Simulation summary

rhombohedral Sb₂Te₃ (space group R-3m, No. 166) by PBE+D3(BJ) => B0 40 GPa [experiment: bulk modulus = 40 GPa (equation of state with B' = 4.0)]
monoclinic ordered LuTa₀.₅Nb₀.₅O₄ (space group C2, No. 5) by MACE-MPA-0 (machine-learned potential) => B0 159 GPa
monoclinic ordered In₀.₇₅Ga₀.₂₅Sb₀.₂₅As₀.₇₅ (space group Pm, No. 6) by PET-OMAD-S (machine-learned potential) => B0 50 GPa
CrCo2 (space group I4/mmm) by MEAM (force field) => B0 194 GPa
orthorhombic Li₂Sn₂O₅ (space group Ccc2, No. 37) by rigid-ion Morse (force field) => B0 49 GPa
cubic Li₃Mg (space group Fm-3m, No. 225) by PET-OMAD-S (machine-learned potential) => B0 19 GPa
trigonal ordered W₀.₁₂₅Mo₀.₈₇₅N (space group P3m1, No. 156) by MACE-MPA-0 (machine-learned potential) => B0 370 GPa
trigonal Co₂NiCu₃ (space group P-3m1, No. 164) by MACE-MPA-0 (machine-learned potential) => B0 156 GPa
tetragonal PbSiC₂ (space group I-42d, No. 122) by PET-MAD-S 1.6 (machine-learned potential) => B0 156 GPa
monoclinic In₂BAsSb₂ (space group Pm, No. 6) by PET-MAD-S 1.6 (machine-learned potential) => B0 57 GPa
orthorhombic NiAgCuIn (space group Pmmm, No. 47) by SevenNet-0 (machine-learned potential) => B0 117 GPa
CaCl2-type CaBr2 (space group Pnnm) by PET-OMAD-S (machine-learned potential) => B0 20 GPa
trigonal RhPt₃Al₆ (space group P3m1, No. 156) by PET-OMat-S (machine-learned potential) => B0 149 GPa
monoclinic LuTaO₄ (space group P2₁, No. 4) by DFT-PBE => B0 171 GPa
monoclinic WTi₃O₈ (space group C2/m, No. 12) by PET-OMat-S (machine-learned potential) => B0 210 GPa
monoclinic VZrTi₂N₄ (space group C2/m, No. 12) by SevenNet-l3i5 (machine-learned potential) => B0 267 GPa
trigonal V₄Al₂CO (space group P-3m1, No. 164) by MACE-MPA-0 (machine-learned potential) => B0 184 GPa
monoclinic Fe₉NiPtPd (space group Pm, No. 6) by PET-OMat-S (machine-learned potential) => B0 142 GPa
ScAuZn (space group P63/mmc) by PET-MAD-S 1.6 (machine-learned potential) => B0 102 GPa
orthorhombic CoPt₂Si₆ (space group Immm, No. 71) by MACE-MPA-0 (machine-learned potential) => B0 150 GPa
trigonal S (space group P3₁21, No. 152) by PET-MAD-S 1.6 (machine-learned potential) => B0 10 GPa [experiment: S (orthorhombic, Fddd): bulk modulus = 7.61 GPa]
rhombohedral Al₂NP (space group R3m, No. 160) by MACE-MPA-0 (machine-learned potential) => B0 113 GPa
chalcopyrite CdSnAs₂ by DFT-r2SCAN => B0 55 GPa
orthorhombic CaMnSnO₄ (space group Imma, No. 74) by MACE-MPA-0 (machine-learned potential) => B0 121 GPa
Al2SeS (space group P-6m2) by PET-OMat-S+D3(BJ) (machine-learned potential) => B0 32 GPa
cubic Cu₂O (space group Pn-3m, No. 224) by DFT-PBEsol => B0 133 GPa [experiment: bulk modulus = 110 GPa (cuprite, 300 K, adiabatic)]
trigonal HfSnSSe₃ (space group P3m1, No. 156) by PET-OMAD-S+D3(BJ) (machine-learned potential) => B0 43 GPa
fluorite-type PtSn₂ by DFT-PBEsol => B0 108 GPa
hexagonal TaMoN₂ (space group P-6m2, No. 187) by PET-OMAD-S (machine-learned potential) => B0 331 GPa
MgTe (space group F-43m) by PET-OMat-S (machine-learned potential) => B0 30 GPa
rhombohedral CuAlTe₂ (space group R-3m, No. 166) by DFT-PBE => B0 62 GPa
tetragonal ordered Ba₀.₅Ca₀.₅SnO₃ (space group P4/mmm, No. 123) by SevenNet-0 (machine-learned potential) => B0 138 GPa